Within a Pourbaix diagram (r2SCAN+rVV10, with tabulated energies of ions and oxides), GdBi2O4Cl (P4/mmm) (pH: 7) is found to have a ΔG_pbx (pH 7, 1.23 V) of 0.00 eV per atom, an atomic fraction lost to dissolution or gas evolution at pH 7 and 1.23 V (excluding O and H) of 0.0 % and a Pilling–Bedworth ratio for the O-containing solids formed at pH 7 and 1.23 V of 0.0.
Within a Pourbaix diagram (r2SCAN+U, with tabulated energies of ions and oxides), Sr2CoO4 (C2/m) (pH: 7) is found to have a ΔG_pbx (pH 7, 1.23 V) of 0.52 eV per atom, an atomic fraction lost to dissolution or gas evolution at pH 7 and 1.23 V (excluding O and H) of 67 % and a Pilling–Bedworth ratio for the O-containing solids formed at pH 7 and 1.23 V of 0.3.
CsFeO2 (Cc) (pH: 7) was studied in a Pourbaix diagram (r2SCAN+U, with tabulated energies of ions and oxides), where its ΔG_pbx (pH 7, 1.23 V) equals 0.37 eV per atom, its atomic fraction lost to dissolution or gas evolution at pH 7 and 1.23 V (excluding O and H) equals 50 % and its Pilling–Bedworth ratio for the O-containing solids formed at pH 7 and 1.23 V equals 0.3.
Pa2Mo2O11 (Cmm2) (pH: 7) was studied in a Pourbaix diagram (r2SCAN, with tabulated energies of ions and oxides), where its ΔG_pbx (pH 7, 1.23 V) equals 0.11 eV per atom, its atomic fraction lost to dissolution or gas evolution at pH 7 and 1.23 V (excluding O and H) equals 50 % and its Pilling–Bedworth ratio for the O-containing solids formed at pH 7 and 1.23 V equals 0.3.
CoCrO(AsO4) (C2/c) (pH: 7) was studied in a Pourbaix diagram (r2SCAN+U, with tabulated energies of ions and oxides), where its ΔG_pbx (pH 7, 1.23 V) equals 0.19 eV per atom, its atomic fraction lost to dissolution or gas evolution at pH 7 and 1.23 V (excluding O and H) equals 67 % and its Pilling–Bedworth ratio for the O-containing solids formed at pH 7 and 1.23 V equals 0.3.
Within a Pourbaix diagram (r2SCAN, with tabulated energies of ions and oxides), potassium ozonide (KO3) (P2_1) (pH: 7) is found to have a ΔG_pbx (pH 7, 1.23 V) of 0.46 eV per atom, an atomic fraction lost to dissolution or gas evolution at pH 7 and 1.23 V (excluding O and H) of 100 % and a Pilling–Bedworth ratio for the O-containing solids formed at pH 7 and 1.23 V of 0.0.
delafossite CuRhO2 (R-3m) (pH: 7) was studied in a Pourbaix diagram (r2SCAN, with tabulated energies of ions and oxides), where its ΔG_pbx (pH 7, 1.23 V) equals 0.23 eV per atom, its atomic fraction lost to dissolution or gas evolution at pH 7 and 1.23 V (excluding O and H) equals 0.0 % and its Pilling–Bedworth ratio for the O-containing solids formed at pH 7 and 1.23 V equals 1.1.
Na4Fe5O10 (P1) (pH: 7) was studied in a Pourbaix diagram (r2SCAN+U, with tabulated energies of ions and oxides), where its ΔG_pbx (pH 7, 1.23 V) equals 0.27 eV per atom, its atomic fraction lost to dissolution or gas evolution at pH 7 and 1.23 V (excluding O and H) equals 44 % and its Pilling–Bedworth ratio for the O-containing solids formed at pH 7 and 1.23 V equals 0.6.
Ba2NiTcO6 (Fm-3m) (pH: 7) was studied in a Pourbaix diagram (r2SCAN+U, with tabulated energies of ions and oxides), where its ΔG_pbx (pH 7, 1.23 V) equals 0.35 eV per atom, its atomic fraction lost to dissolution or gas evolution at pH 7 and 1.23 V (excluding O and H) equals 100 % and its Pilling–Bedworth ratio for the O-containing solids formed at pH 7 and 1.23 V equals 0.0.
Sr7Fe2Se10 (C2/m) (pH: 7) was studied in a Pourbaix diagram (r2SCAN, with tabulated energies of ions and oxides), where its ΔG_pbx (pH 7, 1.23 V) equals 3.26 eV per atom, its atomic fraction lost to dissolution or gas evolution at pH 7 and 1.23 V (excluding O and H) equals 90 % and its Pilling–Bedworth ratio for the O-containing solids formed at pH 7 and 1.23 V equals 0.1.
Within a Pourbaix diagram (r2SCAN+U, with tabulated energies of ions and oxides), Li13Co6RuO20 (P1) (pH: 7) is found to have a ΔG_pbx (pH 7, 1.23 V) of 0.28 eV per atom, an atomic fraction lost to dissolution or gas evolution at pH 7 and 1.23 V (excluding O and H) of 65 % and a Pilling–Bedworth ratio for the O-containing solids formed at pH 7 and 1.23 V of 0.7.
Within a Pourbaix diagram (r2SCAN, with tabulated energies of ions and oxides), U2ReOs2 (Cmcm) (pH: 7) is found to have a ΔG_pbx (pH 7, 1.23 V) of 7.46 eV per atom and an atomic fraction lost to dissolution or gas evolution at pH 7 and 1.23 V (excluding O and H) of 60 %.